Computed values

Compound	Space group	Case	Method	Remark	net magnetization [Bohr magnetons per atom]	measured
cubic BaSrCrTaO6	F-43m, cubic	-	TM	not the ground state	0.30	-
cubic perovskite barium ruthenate	-	-	r2SCAN meta-GGA	doubtful	0.46	saturation moment per atom = 0.16 μB (3C cubic perovskite)
orthorhombic CaMn2O5	Pmmn, orthorhombic	-	SOGGA	-	0.00	-
CaFeOS	Cmc21	on the lattice of CaCoOS	r2SCAN meta-GGA	-	0.00	-
tetragonal ordered Sc2Zr0.5Ti0.5In3	I4/mmm, tetragonal	-	HSE06 hybrid DFT	-	0.27	-
tetragonal BaMn2Sb2	I4/mmm, tetragonal	ε_[100] = +3%, uniaxial	HSE12s	not the ground state	1.98	-
tetragonal VAg	P4/nmm, tetragonal	cell parameters taken from TiAg	DFT (PBEsol)	-	0.46	-
tetragonal FePt3	I4/mmm, tetragonal	-	DFT-LDA	-	0.91	FePt3 (disordered, Fm-3m): saturation moment per atom = 1 μB (disordered by plastic deformation, 24.9 at.% Fe)
hexagonal BaNi3Ag2	P6/mmm, hexagonal	cell parameters taken from BaPt3Ag2	r2SCAN meta-GGA	-	0.31	-
cubic Mn2CoSn	F-43m, cubic	ε_[111] = +2.4%, uniaxial	DFT (PBEsol)	doubtful	0.75	unstrained Mn2CoSn (F-43m): saturation moment per atom = 0.745 μB (polycrystal, 5 K, SQUID)
tetragonal CoPt5Fe2	I4/mmm, tetragonal	-	BEEF-vdW	-	1.27	-
MnGa2Se4	I-4	-2.4% biaxial strain in the (001) plane	DFT (PBEsol)	-	0.71	-